## VZrTe8 in P422
TPSS results
remark: doubtful: it includes the strain energy of another functional's geometry
heat of formation: -0.40 eV per atom

## FeNi, (101)-oriented film, film thickness ~10 Å, {111}-oriented with respect to the parent cubic axes
DFT (PBEsol) results
work function: 5.02 eV

## rhombohedral Al4C3 in R-3m, (11-20) surface, 6.7 Å film
hybrid DFT (HSE06) results
calculated band gap E_g: 2.23 eV
experiment: bulk Al4C3 (R-3m): band gap 2.3 eV (single crystal, optical absorption)

## WMoSe4 in P-3m1, Nb substituting for W, 16.7% Nb
PBE+D3(BJ) results
a: 3.292 angstrom
lattice parameter c: 25.30 angstrom
⟨d_NN⟩ (dopant site, 6-fold coordination): 2.565 angstrom
volume change per atom: 0.247 %

## ditungsten carbide (W2C) in P-31m, nitrogen-on-carbon substitution (site 1 of 2), 1 out of 9
DFT (PBE) results
energy of substitution: -0.04 eV

## CdAu2Ca, (110)-oriented film, ~7 Å thick, outermost Ca replaced by Ag
DFT (r2SCAN) results
remark: doubtful
density of states within about 0.2 eV of the Fermi energy: 0.404 states/eV per atom

## MgCdTe2 in P3m1, (11-20) surface, 9.2 Å film
PBE+D4 results
electron affinity (EA): 3.50 eV

## CoPt in Pmma, (001) surface, 13.7 Å film
AM05 results
remark: doubtful: it includes the strain energy of another functional's geometry
surface formation energy: 2.31 J/m2

## ThCr2Si2-type Co2LaP2(101) in I4/mmm, d_slab = 3.5 Å
DFT (PBEsol) results
mean nearest-neighbour (NN) spacing: 2.288 angstrom
vertical distance between the film's topmost and bottommost nuclei: 2.345 angstrom
smallest interatomic separation: 2.125 angstrom

## WPSb(010) in Cmc2_1, d_slab = 6.0 Å
DFT (LDA) results
electron affinity (EA): 4.75 eV

## hexagonal diplatinum silicide(10-10), d_slab = 22.5 Å
DFT (LDA) results
work function: 5.24 eV
experiment: Pt2Si (I4/mmm): work function 5.6 eV (approximate mid-value of reported values)

## nickel(II) oxide (NiO) in R-3m, iron-on-nickel substitution, 1 out of 14
rSCAN results
total magnetic moment per cell: 2.001 μ_B
maximum local spin moment: 3.532 μ_B

## ordered Cd0.5Zn0.5Te in I-42d
PW91 results
calculated direct gap E_g,dir: 0.978 eV

## BiSnSbTe4 in R-3m, isolated sheet, 1 layer thick
hybrid DFT (HSE06) results
calculated direct gap E_g,dir: 1.034 eV

## ordered Al0.375Ga0.625As in P1, neutral arsenic monovacancy (site 5 of 8), 32-atom host supercell
PBE+D3(BJ) results
remark: doubtful
total magnetic moment per cell: 0.435 μ_B
maximum local spin moment: 0.054 μ_B

## chalcopyrite AgInSe2 in I-42d, Sn substituting for In, 1 in 8
DFT (LDA) results
remark: doubtful
total magnetic moment per cell: 0.484 μ_B
maximum local spin moment: 0.093 μ_B

## monoclinic GaAlO3 in C2/m, (100) surface, 5.8 Å film
DFT (PBEsol) results
electron affinity (EA): 3.77 eV

## WRuN2 in P3m1
DFT (PBE) results
calculated band gap E_g: 0.00 eV

## ZrSSe in P-3m1, sheet, 1 layer
revPBE results
electron affinity (EA): 5.55 eV

## γ-silicon nitride in Fd-3m, aluminum-on-silicon substitution (6-fold site), 1 out of 12
DFT (LDA) results
remark: doubtful: it includes the strain energy of another functional's geometry
energy of substitution: 1.49 eV

## YInGeMoS8 in I-4m2
DFT (LDA) results
remark: doubtful
density of states within about 0.4 eV of the Fermi energy: 0.283 states/eV per atom

## MgSiN2, (110) film, about 10 Å thick (on the ordered crystal's own axes), with Be for the outermost Mg
DFT (LDA) results
valence band maximum below the vacuum level: 6.54 eV

## Ga3PAs2 in Imm2, (100) surface, 4.0 Å film
PBE+D3 results
valence band maximum below the vacuum level: 5.37 eV

## InAlSb2 in Pmm2, Hf substituting for In, 1 in 8
DFT (PBE) results
remark: doubtful
energy of substitution: -0.27 eV

## CuAu6 in R-3m
DFT (PBE) results
heat of formation: 0.00 eV per atom

## niobium disulfide (NbS2) in P6_3/mmc, isolated sheet, 4L
PBE+D3(BJ) results
work function: 6.11 eV

## zinc telluride (ZnTe) in I-4m2, neutral zinc monovacancy, (001)-oriented, in-plane biaxial strain of -1%, supercell size 32 atoms
DFT (LDA) results
total magnetic moment per cell: 0.000 μ_B
maximum local spin moment: 0.000 μ_B

## ordered BiSbSe0.5S1.5Te in Pm
PBE+D3(BJ) results
conduction-band effective mass: 0.15 m0

## ordered In0.5Ga0.5S in P6_3mc, isolated sheet, 2L
DFT (LDA) results
remark: doubtful
valence band maximum below the vacuum level: 5.69 eV

## vacancy-ordered double perovskite cesium hafnium chloride
DFT (PBE) results
calculated largest gap near E_F: 4.186 eV
calculated energy gap between occupied and unoccupied states: 4.186 eV
experiment: optical gap 5.6 eV (powder, photoluminescence excitation maximum of the intrinsic 375 nm emission)

## silver (Ag) in Fm-3m
PET-OMAD-S (machine-learned potential) results
longitudinal sound velocity v_l (polycrystalline): 3.930 km/s
shear sound speed (polycrystalline): 1.940 km/s
Debye temperature Θ_D from the average sound velocity: 254.2 K
experiment: longitudinal speed of sound 3.6 km/s (approximate), transverse speed of sound 1.61 km/s (polycrystal, 295 K), Debye temperature 225 K (fcc, bulk value)

## ordered Sn0.25Ge0.5Si0.25O2 in Cmm2, neutral germanium monovacancy (site 1 of 2), 24-atom host supercell
TPSS results
total magnetic moment per cell: 3.984 μ_B
maximum local spin moment: 0.582 μ_B